Calculated properties

PaFeGe (space group F-43m, no. 216) by DFT (r2SCAN) => largest atomic magnetic moment 1.35 μB, net magnetization 0.20 T, Fermi-level spin polarization magnitude 97 %, ferromagnetic stabilization energy relative to the lowest competing magnetic order 9 meV per magnetic atom
BeHf4Zr2Cl12 (space group P-1) by r²SCAN+rVV10 => net magnetization 0.00 μ_B/atom
La$_{2}$ZnTiO$_{6}$ (space group P2$_{1}$/c, no. 14) by DFT (r2SCAN) => density 6.54 g/cm3, formation energy with respect to competing phases -2 meV atom⁻¹, cohesive energy of the solid 6.38 eV/atom
Ba$_{4}$Ce$_{3}$O$_{9}$(O$_{2}$) (space group P-1, no. 2) by hybrid DFT (HSE06) => calculated band gap 3.71 eV
Mg7Zn3Ni5O15 (space group P1) by r²SCANh => V/N 9.2 Å3/atom
Ag15Ge2P15N32 (space group P1), (001) surface by DFT (r2SCAN) (remark: perhaps lowered by a distortion) => E$_{surf}$ 1.94 J/m²
Nb$_{2}$CoOsSn$_{2}$ (space group I-42d, no. 122) by DFT (r2SCAN) (remark: the magnetic order is undecided) => net magnetization 0.11 μ_B/atom
ScTiTaOs$_{4}$Al (space group P4/mmm, no. 123), (210) face by DFT (r2SCAN) => E$_{surf}$ 3.17 J/m²
Sr$_{11}$CaGdBi$_{11}$Cu$_{12}$S$_{36}$ (space group Pm, no. 6) by DFT (r2SCAN) => E$_{f}$ -1.12 eV/atom
Cu5Au3Te (space group Cmcm) by DFT (r2SCAN) => E$_{f}$ -0.03 eV/atom
Cs$_{2}$AgScF$_{6}$ (space group Fm-3m, no. 225), (110) face, against: InP by HSE06, as a correction to r²SCAN+rVV10 (remark: about 1.6 eV less on a face of like energy) => ionization energy (HSE06) 7.40 eV, HSE06 electron affinity 1.67 eV
AgZnBeAlTe$_{4}$ (space group I-4, no. 82) by HSE06 with spin-orbit coupling where it matters, at 300 K => hole density-of-states effective mass (HSE06) 0.57 m0
Cu3Pt3Ru4Ir2O24 (space group Immm) by DFT (r2SCAN) (remark: the magnetic order is undecided) => largest atomic magnetic moment 0.76 μB, Fermi-level spin polarization magnitude 6 %
Pt$_{17}$Ge$_{9}$ (space group Amm2, no. 38), (011) face by DFT (r2SCAN) => E$_{surf}$ 1.32 J/m²
RbPb$_{4}$(AsO$_{4}$)$_{3}$ (space group P6$_{3}$, no. 173) by r²SCAN+rVV10 => E$_{f}$ -1.56 eV/atom
Rb3La3Ta5ReO21 (space group P1) by r²SCANh => E$_{f}$ -3.06 eV/atom
Ba$_{2}$N (space group P6$_{3}$mc, no. 186) by r²SCAN+rVV10 => calculated band gap 0.00 eV [experiment: Ba2N (R-3m): band gap 0 eV (metallic, no gap)]
VAlB3 (space group P-3m1) by DFT (r2SCAN) => V/N 9.6 Å3/atom
Zr$_{5}$PtSb$_{3}$ (space group P6$_{3}$/mcm, no. 193) by DFT (r2SCAN) => area-averaged γ of the equilibrium crystal shape (ECS) 1.27 J/m², area fraction of the dominant facet family in the Wulff shape 57 %, equilibrium morphology flatness 1, elongation of the crystal's equilibrium form 1.18, Wulff crystal sphericity 0.93, nanoparticle formation energy (size 5 nm) -0.697 eV/atom
Ca2Y2Se5 (space group P-3m1) by r²SCAN+rVV10 => E$_{f}$ -2.21 eV/atom
Sr$_{3}$Mg$_{5}$Se$_{8}$ (space group R-3m, no. 166) by r²SCAN+rVV10 => modulus of rigidity 35 GPa, tensile modulus 88 GPa
Gd2VO2Se2 (space group R-3m) by hybrid DFT (HSE06) => calculated band gap 2.44 eV
Rh$_{8}$CdZn$_{7}$Sb$_{8}$ (space group Immm, no. 71) by r²SCAN+rVV10 => net magnetization 0.00 μ_B/atom
Zn2PN3 (space group Cmc21) by the study of doping limits (r²SCAN, against HSE06's band edges) => p-type pinning level E$_{pin}$ − E$_{VBM}$ 0.46 eV, n-type doping limit (E$_{CBM}$ − E$_{F}$) 0.73 eV